[DFT (r2SCAN)] tetragonal Cr1 O6 V1 W1 (space group No. 113), +2.4% biaxial strain in the (001) plane: N(E) within ~0.4 eV of EF = 0.165 states/eV per atom, near-EF spin polarization = 75.67 %, maximum local spin moment = 2.842 Bohr magnetons
[SevenNet-0 (machine-learned potential)] Pb2ZrNbO6 (space group R3m) (remark: without LO-TO splitting): highest optical phonon frequency at Γ = 671 cm⁻¹
[DFT-PBE] rhombohedral Bi1 Li2 Nb1 O6 (space group No. 146), +1.2% biaxial strain in the (0001) plane: strain along the (0001) plane normal = -0.331 %
[hybrid DFT (HSE06)] rhombohedral Bi2 Fe1 O6 Ru1 (space group No. 146), +2.4% biaxial strain in the (0001) plane (remark: not the ground state; doubtful: the run may have ended in a false, metastable or unconverged electronic or spin state): maximum local spin moment = 1.292 Bohr magnetons
[DFT-PBEsol] rhombohedral B1 Ir3 Li3 Zr2 (space group No. 160), -1.5% uniaxial strain along [0001]: mean ε_trans = 0.401 %
[rev-vdW-DF2] tetragonal Cd1 Sn1 Te2 (space group No. 99): mass per unit volume = 6.306 g/cm^3, mean distance to the closest neighbouring atom = 2.968 Å, lattice parameter a = 5.611 Å, average distance from the Te site to its 4 nearest neighbors = 3.035 Å
[DFT-PBEsol] Li2AuBi (space group F-43m): V/N = 19 A^3/atom; vs expt.: volume 18.38 Å³/atom (diffraction)
[PET-OMat-S (machine-learned potential)] CdO (space group Fm-3m), +0.8% uniaxial strain along [110] (remark: without LO-TO splitting): highest optical phonon frequency at Γ = 240 cm⁻¹; vs expt.: unstrained CdO (rocksalt, Fm-3m): highest zone-centre phonon 262 cm⁻¹ (infrared measurements)
[DFT-PBE] orthorhombic Se5 Sn1 W1 (space group No. 31), at 2.5 GPa: mass per unit volume = 6.348 g/cm^3, mean distance to the closest neighbouring atom = 2.454 Å, average distance from the Sn site to its 5 nearest neighbors = 2.776 Å
[HSE06@PBE] tetragonal Ba1 Hf2 O6 Sr1 (space group No. 123): theoretical band gap Eg = 5.4 eV
[DFT (LDA)] monoclinic ordered NbAs0.25P0.75 (space group No. 5): E_f = -1.0 eV/atom
[revPBE] rhombohedral Ni1 Pd1 (space group No. 166): N(E) within ~0.2 eV of EF = 1.594 states/eV per atom, avg. Fermi velocity vF = 2.835 10⁵ m/s, near-EF spin polarization = -78.35 %, maximum local spin moment = 0.841 Bohr magnetons
[DFT-PBE] hexagonal Ga9 Mg3 Ni1 Si5 (space group No. 189): E_f = 0.0 eV/atom
[MACE-MPA-0 (machine-learned potential)] monoclinic Cu2 In1 O4 Sc1 (space group No. 12), +3% biaxial strain in the (010) plane, other dimensions held: elastic strain energy = 22.53 meV atom⁻¹, average in-plane stress (tensile positive) = 8.241 GPa
[DFT-PBE] tetragonal In1 P1 S4 (space group No. 82), +3% uniaxial strain along [100], other dimensions held: mean distance to the closest neighbouring atom = 2.139 Å, minimum first-shell distance around In = 2.527 Å, distance from indium to the furthest atom in its first coordination sphere = 2.533 Å
[DFT-PBE] tetragonal Mg1 O2 (space group No. 136): mass per unit volume = 2.647 g/cm^3, mean distance to the closest neighbouring atom = 1.995 Å, lattice parameter a = 4.761 Å, length of lattice vector c = 3.117 Å, shortest distance between magnesium and a neighbouring atom = 1.995 Å; vs expt.: Mg1 O2 (Pa-3): density 3.3 g/cm³
[DFT-PBE] B2 TiCu (space group Pm-3m), started as CsCl type: E_f = -0.1 eV/atom; vs expt.: TiCu (P4/nmm): formation enthalpy -22.25 kJ/mol (calorimetry)
[PBEsol+D3] orthorhombic LiInSe2, -2% biaxial strain in the (010) plane: effective mass of electrons = 0.21 m₀
[PET-OMAD-S (machine-learned potential)] orthorhombic ordered Cu3Al0.5Ga0.5 (space group No. 25): V/N = 12 A^3/atom
[DFT-PBE] orthorhombic As1 Ga2 P2 Sb1 (space group No. 44), -3% biaxial strain in the (100) plane: V/N = 23 A^3/atom
[DFT (r2SCAN)] rhombohedral Be3 Ti1 (space group No. 166), +2.4% uniaxial strain along [11-20]: N(E) within ~0.4 eV of EF = 0.335 states/eV per atom, near-EF spin polarization = -0.43 %, maximum local spin moment = 0.753 Bohr magnetons
[DFT-PBE] KSrCO3F (space group P-6m2), -0.75% uniaxial strain along [0001] (remark: doubtful): direction-averaged hole mass mh (harmonic mean) = 1.926 m₀
[DFT (r2SCAN)] tetragonal Cu1 Si2 Zr1 (space group No. 129), -3% biaxial strain in the (001) plane: N(E) within ~0.2 eV of EF = 0.329 states/eV per atom, elastic strain energy = 21.30 meV atom⁻¹, average in-plane stress (tensile positive) = -7.639 GPa
[DFT-PBEsol] cubic O3 Sr1 V1 (space group No. 221), on the lattice of SrMoO3: N(E) within ~0.2 eV of EF = 0.374 states/eV per atom
[DFT-PBEsol] rhombohedral Li1 Mg1 Mn3 O8 Zn1 (space group No. 160), -1.5% biaxial strain in the (0001) plane: V/N = 10 A^3/atom
[r2SCAN+rVV10] monoclinic Mo3 Se1 Te7 W1 (space group No. 6), +2.4% biaxial strain in the (001) plane, other dimensions held: theoretical band gap Eg = 0.0 eV
[SevenNet-0 (machine-learned potential)] MnZrO3 (space group R-3): V/N = 13 A^3/atom
[MACE-MPA-0 (machine-learned potential)] orthorhombic Ca1 O4 Zn3 (space group No. 38): lowest zone-center optical phonon frequency (negative if imaginary) = 74.96 cm⁻¹
[DFT-PBEsol] tetragonal La1 O6 Sc2 Y1 (space group No. 121), on the lattice of LaYAl2O6: theoretical band gap Eg = 3.2 eV
[DFT-PBE] tetragonal ordered Hf0.5Zr0.5O2 (space group No. 115), at 3 GPa: effective mass of electrons = 0.86 m₀
[DFT (r2SCAN)] orthorhombic Ag5 Fe1 O4 (space group No. 41): net magnetic moment μ = 0.0 μB per atom
[DFT-PBEsol] SiGe (space group P3m1), +1.5% shear strain between [1-100] and [0001] (remark: doubtful: the gap is so narrow that the bands may be inverted): effective mass of electrons = 0.23 m₀